{"compound": "orthorhombic LuNi", "space_group": "Pnma", "method": "BEEF-vdW", "volume [Å³ per atom]": 19}
{"compound": "KAg11V4O16", "space_group": "Pbca", "method": "r2SCAN0", "volume [Å³ per atom]": 15}
{"compound": "rutile MgF2", "space_group": "P4_2/mnm", "method": "rVV10", "volume [Å³ per atom]": 11, "experimental value": "volume 10.88 Å³/atom (diffraction)"}
{"compound": "YGa", "space_group": "Cmcm", "method": "r2SCAN0", "volume [Å³ per atom]": 24, "experimental value": "volume 23.79 Å³/atom (diffraction)"}
{"compound": "orthorhombic BaMgF4", "space_group": "Cmc2_1", "method": "DFT (r2SCAN)", "volume [Å³ per atom]": 14, "experimental value": "volume 14.50 Å³/atom (200 K, diffraction)"}
{"compound": "pyrite-type SiAs2", "space_group": "Pa-3", "method": "DFT (PBE)", "volume [Å³ per atom]": 19, "experimental value": "volume 18.21 Å³/atom (diffraction)"}
{"compound": "monoclinic Na2Zn3(SeO3)4", "space_group": "C2/c", "method": "BLYP", "volume [Å³ per atom]": 16, "experimental value": "volume 14.16 Å³/atom (293 K, diffraction)"}
{"compound": "orthorhombic Cs2CdGe3S8", "space_group": "P2_12_12_1", "method": "vdW-DF-cx", "volume [Å³ per atom]": 28, "experimental value": "volume 28.32 Å³/atom (293 K, diffraction)"}
{"compound": "ZrW2O8", "space_group": "P213", "method": "HSE06+D3", "remark": "D3 may have made this false", "volume [Å³ per atom]": 17, "experimental value": "volume 17.44 Å³/atom (diffraction)"}
{"compound": "KAg2SbS3", "space_group": "P-1", "method": "vdW-DF2", "volume [Å³ per atom]": 28, "experimental value": "volume 24.70 Å³/atom (293 K, diffraction)"}
{"compound": "B2 PdAl", "space_group": "Pm-3m", "method": "PET-OMATPES (a learned potential that was trained on r2SCAN), at its own relaxed structure and not DFT's", "volume [Å³ per atom]": 14}
{"compound": "rock-salt AgBr", "space_group": "Fm-3m", "method": "DFT (PBEsol)", "volume [Å³ per atom]": 23, "experimental value": "volume 24.04 Å³/atom (diffraction)"}
{"compound": "L12 ErPt3", "method": "OFR2", "volume [Å³ per atom]": 17, "experimental value": "volume 16.63 Å³/atom (diffraction)"}
{"compound": "cuprostibite (Cu2Sb)", "method": "revPBE", "volume [Å³ per atom]": 17, "experimental value": "volume 16.28 Å³/atom (diffraction)"}
{"compound": "cubic La2O3", "space_group": "Ia-3", "method": "DFT (PBEsol)", "volume [Å³ per atom]": 18, "experimental value": "volume 18.62 Å³/atom (diffraction)"}
{"compound": "tetragonal YB4", "space_group": "P4/mbm", "method": "DFT (PBEsol)", "volume [Å³ per atom]": 10, "experimental value": "volume 10.16 Å³/atom (diffraction)"}
{"compound": "monazite-type EuPO4", "method": "AM05", "volume [Å³ per atom]": 12, "experimental value": "volume 11.73 Å³/atom (diffraction)"}
{"compound": "A15 Nb3Sn", "space_group": "Pm-3n", "method": "vdW-DF3-opt2", "volume [Å³ per atom]": 18, "experimental value": "volume 18.33 Å³/atom (diffraction)"}
{"compound": "A15 Nb3Al", "space_group": "Pm-3n", "method": "MS2", "volume [Å³ per atom]": 17}
{"compound": "monoclinic K3Nb2AsSe11", "space_group": "Cc", "method": "r2SCAN+D4", "volume [Å³ per atom]": 28, "experimental value": "volume 27.76 Å³/atom (diffraction)"}
{"compound": "marcasite-type OsP2", "method": "DFT (PBEsol)", "volume [Å³ per atom]": 15, "experimental value": "volume 14.64 Å³/atom (diffraction)"}
{"compound": "tetragonal Tl6SI4", "space_group": "P4/mnc", "method": "hybrid DFT (HSE06)", "volume [Å³ per atom]": 41, "experimental value": "volume 36.69 Å³/atom (293 K, diffraction)"}
{"compound": "cubic BaZrO3", "space_group": "Pm-3m", "method": "r2SCAN+D3", "volume [Å³ per atom]": 15, "experimental value": "volume 14.73 Å³/atom (diffraction)"}
{"compound": "HgF2", "space_group": "Fm-3m", "method": "DFT (r2SCAN)", "volume [Å³ per atom]": 14, "experimental value": "volume 14.17 Å³/atom (diffraction)"}